cubic elemental tantalum in No. 229, (5 4 -1) facet, unreconstructed (110) vicinal / GGA-PBEsol (remark: not checked against measurements) / work function φ 4.47 eV
(20-23)-oriented hexagonal elemental ruthenium surface in No. 194, non-reconstructed, misoriented from (10-11), terraces capped by a narrowly spaced plane pair, second most energetically favorable edge termination at the PBEsol level, its lowest-coordination site being Ru with 7 nearest neighbors / GGA-PBEsol (remark: not checked against measurements) / work function φ 4.81 eV [measured: Ru (hexagonal close packed, P63/mmc): work function = 4.71 eV]
(1 1 0)-oriented cubic cobalt monosilicide surface in No. 198, outer planes as cut: CoSi/Co/Co/CoSi at depths of 0.0/0.7/0.9/1.6 Å / RPBE//rev-vdW-DF2 (remark: not checked against measurements) / work function φ 4.42 eV [measured: CoSi (P213): work function = 4.87 eV (polycrystal)]
MoSi2 in I4/mmm, (001) surface, outer planes as cut: Si/Mo/Si/Si at depths of 0.0/1.3/2.6/3.9 Å, axes: 3.2 × 3.2 × 7.9 Å / optB88-vdW//rev-vdW-DF2 (remark: not checked against measurements) / work function φ 4.68 eV [measured: MoSi2 (I4/mmm): work function = 4.5 eV (approximate mid-value of reported values)]
CuAl2 in I4/mcm, (211) surface, outer planes as cut: Cu/Cu/Al/Al at depths of 0.0/1.2/1.4/1.7 Å, axes: 6.0 × 6.0 × 4.9 Å / optB88-vdW//rev-vdW-DF2 (remark: not checked against measurements) / work function φ 4.31 eV
Cu(100) with a top layer of composition Cu0.75In0.25 / GGA-PBEsol (remark: the added element's arrangement is assumed) / work function φ 4.47 eV
Mo(110) with Pd in a quarter of its top layer / GGA-PBEsol (remark: the added element's arrangement is assumed) / work function φ 4.67 eV
(1 1 2)-oriented nickel disilicide surface, fluorite structure, unreconstructed, vicinal to (111), terraces terminated by a complete Si-Ni-Si trilayer, second most stable edge termination in PBEsol at mid-range chemical potentials, lowest-coordinated atom 5-fold Si, Si excess of 1 per period relative to bulk plus terraces / GGA-PBEsol (remark: not checked against measurements) / work function φ 4.70 eV
(2 2 1)-oriented cubic aluminium surface in No. 225, unreconstructed (111) vicinal / GGA-PBEsol (remark: not checked against measurements) / work function φ 4.11 eV [measured: Al (Fm-3m): work function = 4.3 eV (approximate)]
Rh(111) with a top layer of composition Rh0.75Mn0.25 / r2SCAN+rVV10 (remark: the added element's arrangement is assumed) / work function φ 5.01 eV
(1 0 1)-oriented orthorhombic nickel monosilicide surface in No. 62, outer planes as cut: Si/Ni/Ni/Ni2 at depths of 0.0/0.1/0.2/1.6 Å, axes: 5.2 × 3.4 × 5.6 Å / RPBE//rev-vdW-DF2 (remark: not checked against measurements) / work function φ 4.40 eV [measured: NiSi (Pnma): work function = 4.82 eV]
(5 3 0)-oriented tungsten silicide surface, C11b structure, unreconstructed, vicinal to (110) / GGA-PBEsol (remark: not checked against measurements) / work function φ 4.63 eV
(10-10)-oriented hexagonal niobium disilicide surface in No. 181, outer planes as cut: Nb/Si2/Si/Nb2 at depths of 0.0/0.7/1.3/2.1 Å / r2SCAN+rVV10//rev-vdW-DF2 (remark: not checked against measurements) / work function φ 3.66 eV [measured: NbSi2 (P6222): work function = 4.34 eV]
(7 7 5)-oriented cubic platinum surface in No. 225, unreconstructed (111) vicinal / RPBE on rescaled PBEsol geometries (remark: not checked against measurements) / work function φ 5.40 eV [measured: Pt (Fm-3m): work function = 5.36 eV (average value)]
(1 1 0)-oriented orthorhombic dinickel silicide surface in No. 62, outer planes as cut: Si/Ni/Ni/Ni at depths of 0.0/0.1/0.5/0.8 Å, axes: 5.0 × 3.7 × 7.0 Å / rev-vdW-DF2 (remark: not checked against measurements) / work function φ 5.05 eV [measured: Ni2Si (Pnma): work function = 4.9 eV]
(2 0 1)-oriented orthorhombic titanium monosilicide surface in No. 62, outer planes as cut: TiSi/Ti/Ti/TiSi at depths of 0.0/0.6/0.7/1.3 Å, axes: 6.5 × 3.6 × 5.0 Å / optB88-vdW//rev-vdW-DF2 (remark: not checked against measurements) / work function φ 4.19 eV
(11-22)-oriented hexagonal vanadium disilicide surface in No. 180, outer planes as cut: VSi2/Si/VSi/VSi2 at depths of 0.0/1.2/1.3/1.6 Å / RPBE//rev-vdW-DF2 (remark: not checked against measurements) / work function φ 4.31 eV [measured: VSi2 (P6222): work function = 3.2 eV (298 K)]
TaSi2 in P6422, (10-12) surface, outer planes as cut: Ta/Ta/Si/Si at depths of 0.0/0.4/0.5/0.8 Å / r2SCAN+rVV10//rev-vdW-DF2 (remark: not checked against measurements; the surface reconstructs far from this termination) / work function φ 4.19 eV [measured: TaSi2 (P6222): work function = 4.71 eV (298 K)]
(2 1 1)-oriented tetragonal niobium trialuminide surface in No. 139, outer planes as cut: Al/Nb/Al/Al at depths of 0.0/0.4/0.8/1.3 Å, axes: 3.8 × 3.8 × 8.6 Å / r2SCAN+rVV10//rev-vdW-DF2 (remark: not checked against measurements) / work function φ 4.01 eV
(1 0 0)-oriented orthorhombic Rh2Si surface in No. 62, outer planes as cut: Rh/Si/Si/Rh at depths of 0.0/0.3/0.7/1.0 Å, axes: 5.5 × 3.9 × 7.4 Å / r2SCAN+rVV10//rev-vdW-DF2 (remark: not checked against measurements) / work function φ 4.75 eV
(10-11)-oriented hexagonal WAl5 surface in No. 182, outer planes as cut: Al/Al/W/Al at depths of 0.0/0.3/0.6/1.0 Å / r2SCAN+rVV10//rev-vdW-DF2 (remark: not checked against measurements) / work function φ 4.19 eV
TiN in Fm-3m, (7 -1 1) surface, unreconstructed, vicinal to (100), lowest-energy edge termination in PBEsol at midway chemical potentials, whose least coordinated atom is N with 3 neighbours, with 0.5 more N atoms per period than the crystal and its terraces would have / GGA-PBEsol (remark: not checked against measurements) / work function φ 3.71 eV
Ir(111) with a top layer of composition Ir0.75Si0.25 / r2SCAN+rVV10 (remark: the added element's arrangement is assumed) / work function φ 5.41 eV
(2 1 1)-oriented tetragonal tantalum trialuminide surface in No. 139, outer planes as cut: Al/Ta/Al/Al at depths of 0.0/0.4/0.8/1.3 Å, axes: 3.8 × 3.8 × 8.6 Å / rev-vdW-DF2 (remark: not checked against measurements) / work function φ 4.12 eV [measured: Al3Ta (phase not stated): work function = 3 eV (1500 K, approximate)]
RuAl in Pm-3m, (430) surface, unreconstructed, vicinal to (110), second lowest-energy edge termination in PBEsol at midway chemical potentials, whose least coordinated atom is Ru with 8 neighbours, with 0.5 fewer Al atoms per period than the crystal and its terraces would have / LDA on rescaled PBEsol geometries (remark: not checked against measurements) / work function φ 4.88 eV
(0 1 0)-oriented orthorhombic iridium monosilicide surface in No. 62, axes: 5.6 × 3.3 × 6.3 Å / r2SCAN+rVV10//rev-vdW-DF2 (remark: not checked against measurements) / work function φ 5.02 eV [measured: IrSi (Pnma): work function = 5.08 eV (photoemission in UHV)]
ZrSi2 in Cmcm, (021) surface, outer planes as cut: Zr/Si/Si/Si at depths of 0.0/0.7/1.0/2.0 Å, axes: 3.7 × 14.8 × 3.7 Å / RPBE//rev-vdW-DF2 (remark: not checked against measurements) / work function φ 3.25 eV [measured: ZrSi2 (Cmcm): work function = 3.95 eV]
(1 1 0)-oriented orthorhombic titanium disilicide surface in No. 70, outer planes as cut: Ti2/Si2/Si2/Ti2 at depths of 0.0/0.7/1.4/2.1 Å, axes: 4.8 × 8.3 × 8.5 Å / r2SCAN+rVV10//rev-vdW-DF2 (remark: not checked against measurements) / work function φ 3.54 eV [measured: TiSi2 (Fddd): work function = 3.95 eV]
cubic nickel monoaluminide in No. 221, (3 3 -1) facet, off-axis (110), non-reconstructed, step termination of second-lowest PBEsol energy at midpoint μ, min. coordination 7 at Ni, Al deficiency of 0.5 atoms/period after accounting for bulk and terraces / GGA-PBEsol (remark: not checked against measurements) / work function φ 4.71 eV
(1 0 1)-oriented orthorhombic platinum monosilicide surface in No. 62, outer planes as cut: Si/Si/Si/Si at depths of 0.0/0.7/1.5/2.2 Å, axes: 5.7 × 3.6 × 6.0 Å / optB88-vdW//rev-vdW-DF2 (remark: not checked against measurements) / work function φ 5.03 eV [measured: PtSi (Pnma): work function = 5.4 eV (300 K)]
Ag in Fm-3m, (7 7 -1) surface, unreconstructed, vicinal to (110) / r2SCAN+rVV10 on rescaled PBEsol geometries (remark: not checked against measurements) / work function φ 4.19 eV
Co in P63/mmc, cleavage through a sheet of Al on Co sites in the (0001) plane, 4.78 Al per nm² or 1 per 4 primitive cells of the plane, neutral cell, cut between atomic planes 1.98 Å apart, with Al on the relaxed surface after cleaving / GGA-PBEsol / work function φ (of the face with Al) 4.88 eV